Calculated properties

LDA gives MgGa2 in R32 a D(E) averaged from about 0.2 eV below to about 0.2 eV above E_F of 0.329 states/eV per atom.

r²SCAN+D3(BJ) predicts that Zr3SeS5 in R3 (+0.5% (0001) biaxial strain) (remark: without LO-TO splitting) has a maximum zone-center phonon frequency (no LO-TO splitting) of 320 1/cm.

HSE06 predicts that elpasolite Cs2KCuF6 (-2.4% (111) biaxial strain) has a frequency of the lowest Γ-point optical mode (negative values denote imaginary frequencies) of 62.33 1/cm.

PBEsol predicts that Mg2Ga3AlO8 in R3m has a CBM effective mass of 0.29 m0.

PBEsol predicts that Cs2Ag2HfS4 in C222 has a formation energy from the elements of -1.1 eV/atom.

r2SCAN gives Ta4CoGe in I422 a volume of 16 Å³ per atom.

r2SCAN predicts that LiO in P4_2/mnm (3 GPa) has an average high-frequency dielectric constant of 2.496, a mean long-wavelength refractive index of 1.580 and an extraordinary minus ordinary refractive index of -0.146.

v2-sregTM gives Ba2RuZnO6 in Fm-3m (+1% [111] uniaxial strain) (remark: not the ground state) a D(E) averaged from about 0.2 eV below to about 0.2 eV above E_F of 0.503 states/eV per atom, a spin polarization near the Fermi level of 99.73 % and a largest local spin magnetic moment μ_spin of 1.287 μ_B.

HSE06+D3 predicts that Hg2Br3I in Cm (2 GPa) has a volume of 31 Å³ per atom.

MS1 predicts that PdPtGe in F-43m has a D(E) averaged from about 0.2 eV below to about 0.2 eV above E_F of 0.479 states/eV per atom and a mean carrier speed at the Fermi energy of 5.908 10⁵ m/s.

HSE06 predicts that In6NP4As in R3 has a calculated direct band gap of 0.490 eV.

r2SCAN predicts that BeZnSnSiAs4 in I-4 has a volume of 22 Å³ per atom.

PBEsol predicts that HfZr3C in Pm-3m (remark: without LO-TO splitting) has a maximum zone-center phonon frequency (no LO-TO splitting) of 516 1/cm.

r2SCAN gives AlGaTe5 in I-4 a unit cell dimension a of 8.173 angstrom, a c-axis lattice parameter of 6.917 angstrom, a crystal density of 5.281 g/cm³ and a ⟨d_NN⟩ of 2.706 angstrom.

HSE06 predicts that Zn6S3Se2Te in P3m1 has a unit cell dimension a of 3.984 angstrom, a c-axis lattice parameter of 19.61 angstrom, a crystal density of 4.769 g/cm³, a ⟨d_NN⟩ of 2.405 angstrom, a shortest Zn nearest-neighbour distance of 2.354 angstrom and a largest Zn–ligand distance in the first coordination shell of 2.657 angstrom.

MS0 gives CsLuSe2 in P-3m1 a volume of 32 Å³ per atom.

PBEsol gives CsRbThSrS4 in P2/m a calculated VBM–CBM gap of 2.2 eV.

PET-OMat-S (machine-learned potential) gives SrCaFe4Ge4 in Cmmm a frequency of the lowest Γ-point optical mode (negative values denote imaginary frequencies) of 77.25 1/cm.

HISS+SOC gives Na2Ga2OSe3 in C2 (+0.5% [010] uniaxial strain) a calculated direct band gap of 3.439 eV.

LDA gives rock-salt BaO in Fm-3m a ΔE (vs. P63/mmc phase) of 3.88 meV per atom.

PBEsol gives Ba6MgZnO8 in R32 an average high-frequency dielectric constant of 4.347, a mean long-wavelength refractive index of 2.085 and an extraordinary minus ordinary refractive index of 0.013.

DD-r²SCANH gives BaSrAsBr in R3m a calculated VBM–CBM gap of 2.5 eV.

PBEsol gives Mg3BN3 in P4/mmm (+0.8% (001) biaxial strain) a volume of 11 Å³ per atom. Experimentally, unstrained Mg3BN3 (P63/mmc) has a volume of 12.46 Å³/atom (diffraction).

HSE06 gives Y4TeSe3F4 in Cm (remark: doubtful: it includes the strain energy of another functional's geometry) an YSeF–YTeF mixing energy (R-3m endmembers as reference) of 7.062 meV per atom.

r²SCAN+SOC gives RaBaSe2 in R-3m a CBM effective mass of 0.43 m0.

optB88-vdW gives HfZrS2Te2 in P-3m1 a D(E) averaged from about 0.2 eV below to about 0.2 eV above E_F of 0.330 states/eV per atom.

r²SCAN+D3(BJ)-ATM predicts that BeMg3Te4 in P-43m has a highest Γ-point phonon frequency of the simulation cell of 399.7 1/cm.

r2SCAN gives CdHg5S2Se4 in P1 (-0.5% (001) biaxial strain) a unit cell dimension a of 7.412 angstrom, a lattice parameter b of 7.417 angstrom, a c-axis lattice parameter of 7.481 angstrom, a crystal density of 7.369 g/cm³, a ⟨d_NN⟩ of 2.595 angstrom and a shortest Se nearest-neighbour distance of 2.658 angstrom.

vdW-DF3-opt1 predicts that Si3Te4 in R-3m has a calculated VBM–CBM gap of 0.0 eV.

r2SCAN predicts that La2CuSi in Pmm2 has a formation energy from the elements of -0.4 eV/atom.

PBEsol predicts that PInO3 in Cmc2_1 has a compression modulus of 73 GPa.

PBEsol gives Hg2Zn2STe2Se in Pm a volume of 27 Å³ per atom.